First-principles data

Compound  Symmetry  Case  experiment  Theory  Remark  Result
Ti3Cr3Al2C4  P3m1  -  -  DFT (PBE)  -  density of states within about 0.4 eV of the Fermi energy 0.619 states/eV per atom; spin polarisation in the vicinity of the Fermi level 29.61 %; maximum spin magnetic moment on a single atom 1.454 Bohr magnetons
PbSb2O6-type SrSb2O6  P-31m  -2% uniaxial strain along [0001]  unstrained SrSb2O6 (P-31m): volume = 14.35 Å³/atom (294 K, diffraction)  PBE+D3(BJ)  -  volume per atom 15.0 Å^3/atom
GeSi2C2Sn  Imm2  -  -  PET-OMAD-S (machine-learned potential)  -  volume per atom 14.9 Å^3/atom
Sr2CrCoO6 (strontium chromium cobalt oxide)  P4/mmm, #123  -  -  WC  doubtful: it includes the strain energy of another functional's geometry  heat of formation -2.26 eV/atom
TaTiCN  R3m  -  -  DFT (PBEsol)  -  heat of formation -1.25 eV/atom
NaInS2 (sodium indium sulfide)  I-42d, #122  -  -  PET-MAD-S 1.6 (machine-learned potential)  -  bulk modulus 32 GPa
Hf2PtNiGe2 (hafnium platinum nickel germanide)  P-4m2, #115  (001)-plane biaxial strain: -1%  -  PET-MAD-S 1.6 (machine-learned potential)  without LO-TO splitting  top zone-centre optical mode 248 cm-1
EuCd2As2 (europium cadmium arsenide)  P-3m1, #164  -  -  DFT (PBEsol)  -  maximum spin magnetic moment on a single atom 6.590 Bohr magnetons